{"compound": "orthorhombic SnLaO", "space_group": "Cmcm", "method": "r²SCAN", "formation enthalpy [eV/atom]": -2.31}
{"compound": "triclinic Fe₂B₂O₅ (iron pyroborate)", "space_group": "P1̄", "method": "HSE06", "theoretical band-gap energy [eV]": 3.50, "measured": "band gap 3.6 eV (absorption edge from diffuse reflectance)"}
{"compound": "chalcopyrite magnesium silicon arsenide", "space_group": "I4̄2d", "method": "DD-RSH-CAM with spin-orbit coupling", "theoretical bandgap difference (lowest direct − fundamental, DD-RSH-CAM) [eV]": 0.00}
{"compound": "Al2MoO6", "space_group": "P42/mnm", "method": "r2SCANh", "theoretical smallest valence-to-conduction band separation at the same k-point [eV]": 2.07, "density ρ [g cm⁻³]": 4.78, "energy relative to the most stable decomposition products [meV/atom]": 68}
{"compound": "hexagonal In₃Co₂Hf₃", "space_group": "P6̄2m", "method": "r²SCAN", "crystal elongation from the Wulff construction": 1.12, "equilibrium crystal shape (ECS) flatness": 1, "relative area of the most exposed facet family in the Wulff construction [%]": 44, "Wulff-shape surface energy Σγ_hkl A_hkl/ΣA_hkl [J m⁻²]": 1.634, "formation energy of a 5 nm nanoparticle [eV/atom]": -0.099, "particle sphericity from the Wulff construction": 0.95}
{"compound": "X2-scandium oxyorthosilicate", "method": "HSE06", "theoretical band-gap energy [eV]": 6.44}
{"compound": "triclinic AlInCu₂SeS₃", "space_group": "P1", "system": "point defect As_Se", "method": "r2SCAN, against HSE06's band edges", "acceptor level above the VBM [eV]": 1.01, "min(E_T − E_V, E_C − E_T) for the deepest defect level [eV]": 0.86}
{"compound": "Zn2GeSe4", "space_group": "I-4", "system": "(001) surface", "method": "r²SCAN", "γ_surf [J m⁻²]": 0.50}